| Crystal | Space group | System | Method | Remark | Result | experiment |
|---|---|---|---|---|---|---|
| LiMnIrO6 | P-31c | - | r2SCAN meta-GGA | doubtful | largest spin moment on one atom 2.634 μB; energy relative to the P312 order -1.532 meV/atom | - |
| C20H17N3O3 | P1 | - | mTASK | doubtful | hole mass (harmonic mean over directions) 7.555 m_e | - |
| GeSbTe3 | R3m | +3% biaxial strain in the (0001) plane | vdW-DF2 | - | calculated band gap 0.00 eV | - |
| SrNiGe2 | Cmcm | - | SevenNet-l3i5 (machine-learned potential) | - | volume 20.2 Å³/atom | - |
| ordered In0.8Ga0.2N | I-4 | - | HSE12 | - | calculated smallest direct gap 1.256 eV | In0.8Ga0.2N (alloy, P63mc): band gap 0.98 eV (film, 10 K, photoluminescence) |
| LuAlTa2N4O2 | Fmm2 | - | r²SCAN+rVV10 | doubtful: it includes the strain energy of another functional's geometry | formation energy -1.70 eV/atom | - |
| manganese selenate (MnSeO4) | Cmcm | (001) in-plane biaxial strain of -2.25% | revTPSS | - | largest spin moment on one atom 4.465 μB | unstrained MnSeO4 (α, NiSO4 type, Cmcm): ordered moment 4.76 μB (for Mn, 5 K, neutron diffraction) |
| AuSnBi | F-43m | - | PET-OMat-S (machine-learned potential) | doubtful: it includes the strain energy of another functional's geometry | formation energy -0.07 eV/atom | - |